Simulation summary

1. MgZnTe2 (P3m1): GGA-PBE V/N 32.0 A^3/atom
2. PtNi3Pd2Si2 (Pm): SevenNet-l3i5 (machine-learned potential) V/N 13.0 A^3/atom
3. PtPdSi2 (Pmn21), -3% axial strain in the [100] direction: GGA-PBE V/N 15.1 A^3/atom
4. Au (Fm-3m): AM05 V/N 17.2 A^3/atom [experiment: volume 16.88 Å³/atom (293 K, diffraction)]
5. ScGa2AlN4 (Pm), -1% axial strain in the [010] direction: GGA-PBE V/N 12.1 A^3/atom
6. MoAs2 (C2/m): PET-MAD-S 1.6 (machine-learned potential) V/N 17.2 A^3/atom [experiment: MoAs2 (C2): volume 16.77 Å³/atom (diffraction)]
7. CoNi3Si8 (Pm-3m), (001) plane strained biaxially by -0.5%: GGA-PBE V/N 13.1 A^3/atom
8. CoNiGeSi (Pmm2): GGA-PBEsol V/N 11.8 A^3/atom